Computed values

ordered In$_{0.4}$Ga$_{0.6}$P$_{0.4}$As$_{0.6}$ (space group Imm2) (biaxial ε$_∥$ = +2%, (001) plane) was studied in DFT (PBEsol) (remark: without LO-TO splitting), where its highest zone-center phonon frequency equals 329 cm-1. ordered Hf$_{0.75}$Zr$_{0.25}$O$_2$ (space group P$\bar{4}$m2) was studied in hybrid DFT (HSE06), where its theoretical band gap equals 6.06 eV. Within hybrid DFT (HSE06), Cd$_2$ZnTe$_3$ (space group P3m1) (biaxial ε$_∥$ = +1%, (0001) plane) is found to have a theoretical band gap of 1.53 eV. Within DFT (r2SCAN), ordered Zr$_{0.5}$Ti$_{0.5}$O$_2$ (space group Pmc2$_1$) (remark: without LO-TO splitting) is found to have a highest zone-center phonon frequency of 979 cm-1. When Zr0.5Ti0.5O2 (zirconium titanate, Zr/Ti disordered, Pbcn) is measured, the highest zone-centre phonon is 790 cm⁻¹ (powder, Raman spectroscopy). SrMoO4 (space group R-3m) (on the lattice of SrUO4) was studied in N12, where its lowest optical phonon at the zone centre (negative if imaginary) equals -377.8 cm⁻¹. MgZn$_2$SeTe$_2$ (space group P3m1) was studied in DFT (PBEsol), where its elastic Debye temperature equals 218.7 K. ordered Cs$_{0.5}$Rb$_{2.5}$AuC$_4$N$_4$ (space group P1) was studied in DFT (PBEsol) (remark: doubtful: the cell isn't fully relaxed), where its mean electronic relative permittivity equals 2.677 and its long-wavelength refractive index (mean over directions) equals 1.636. Within DFT (r2SCAN), BaTe (space group P63/mmc) (at 1.5 GPa) is found to have a lattice constant a of 4.814 Å, a lattice constant c of 8.481 Å, a density of 5.170 g/cm³, a mean distance to the nearest neighbour of 3.496 Å and a mean distance from the Ba site to its 6 nearest neighbours of 3.496 Å. Experimentally, BaTe (Fm-3m) at ambient pressure has a density of 5.13 g/cm³ (298 K). Within hybrid DFT (HSE06), Ta$_2$CrFe (space group Fm$\bar{3}$m) (biaxial ε$_∥$ = +1%, (001) plane) (remark: without LO-TO splitting) is found to have a highest zone-center phonon frequency of 318 cm-1. Within DFT (r2SCAN), Be2Zn4S2TeSe3 (space group C2) is found to have a theoretical band gap of 2.26 eV. YScZn4 (space group C2/m) was studied in DFT (r2SCAN), where its theoretical band gap equals 0.00 eV. Within SevenNet-0 (machine-learned potential), Co$_5$Ni (space group P4/mmm) is found to have a lowest optical phonon at the zone centre (negative if imaginary) of 87.40 cm⁻¹. Pt$_2$AgAu (space group P2/m) was studied in hybrid DFT (HSE06), where its volume equals 16.1 Å³/atom. Within rev-vdW-DF2, LuWN$_3$ (space group Pm) is found to have a formation energy of -1.21 eV/atom. Ta$_2$V$_3$Cu (space group R$\bar{3}$m) was studied in DFT (PBEsol), where its lowest optical phonon at the zone centre (negative if imaginary) equals 127.5 cm⁻¹. Within DFT (r2SCAN), Pb2CdS3 (space group Immm) (+4.5% biaxial strain in the (001) plane, other dimensions held) is found to have a mean distance to the nearest neighbour of 2.863 Å, a shortest distance from Cd to its first shell of neighbours of 2.793 Å and a longest distance from Cd to its first shell of neighbours of 3.081 Å. Within DFT (PBEsol), Sr4SnSi2GeO12 (space group P1) is found to have a volume of 14.8 Å³/atom. Within DFT (PBEsol), PdNi$_2$Ge$_4$ (space group R$\bar{3}$m) (biaxial ε$_∥$ = +1.5%, (0001) plane) is found to have a density of states within about 0.2 eV of the Fermi level of 0.344 states/eV per atom, an energy relative to the unstrained cell of 5.365 meV/atom and a mean in-plane stress, positive in tension of 3.760 GPa. ordered Sc$_{0.5}$In$_{0.25}$Al$_{0.25}$N (space group P4mm) was studied in MN12-SX, where its theoretical band gap equals 1.36 eV. MnFe (space group Pmmn) was studied in DFT (LDA), where its theoretical band gap equals 0.00 eV. ordered BaMg$_2$Se$_{2.5}$S$_{0.5}$ (space group C2) was studied in DFT (PBEsol), where its bulk modulus equals 50 GPa. PbSi$_2$Ge$_2$ (space group Cm) was studied in DFT (LDA), where its theoretical band gap equals 0.00 eV. Within DFT (r2SCAN), Sc3In3YN7 (space group R3m) is found to have a volume of 12.4 Å³/atom. Cd$_4$Cl$_3$FAt$_4$ (space group I$\bar{4}$2m) was studied in r2SCAN+rVV10+SOC, where its theoretical smallest direct gap equals 0.608 eV. Within DFT (r2SCAN), RbK4AuSb2 (space group R-3m, no. 166) is found to have a static dielectric constant of 12.5. Within DFT (LDA), Zn$_2$Si (space group Fm$\bar{3}$m) (biaxial ε$_∥$ = +1%, (001) plane) is found to have a volume of 15.9 Å³/atom. SrAl$_2$Te$_4$ (space group I422) was studied in DFT (r2SCAN), where its volume equals 33.9 Å³/atom. Within DFT (r2SCAN), zinc-blende MgSe (space group F$\bar{4}$3m) (biaxial ε$_∥$ = +2.25%, (111) plane) is found to have an energy relative to the unstrained cell of 7.447 meV/atom and a mean in-plane stress, positive in tension of 2.004 GPa. Hf$_2$ZrAl$_3$ (space group Cmmm) was studied in DFT (r2SCAN) (remark: without LO-TO splitting), where its highest zone-center phonon frequency equals 306 cm-1. ordered Mg$_{0.2}$Cd$_{0.4}$Zn$_{0.4}$O (space group Imm2) was studied in DFT (r2SCAN), where its formation energy equals -1.67 eV/atom. Within DFT (PBEsol), Cr$_4$Ru (space group I4/m) (+2% equibiaxial strain in (001), other strain components zero) is found to have a lowest optical phonon at the zone centre (negative if imaginary) of 141.9 cm⁻¹. In$_2$AlNP$_2$ (space group I$\bar{4}$m2) was studied in DFT (r2SCAN), where its density equals 4.537 g/cm³, its mean distance to the nearest neighbour equals 2.296 Å, its lattice constant a equals 3.864 Å, its lattice constant c equals 16.30 Å and its mean distance from the P site to its 4 nearest neighbours equals 2.433 Å.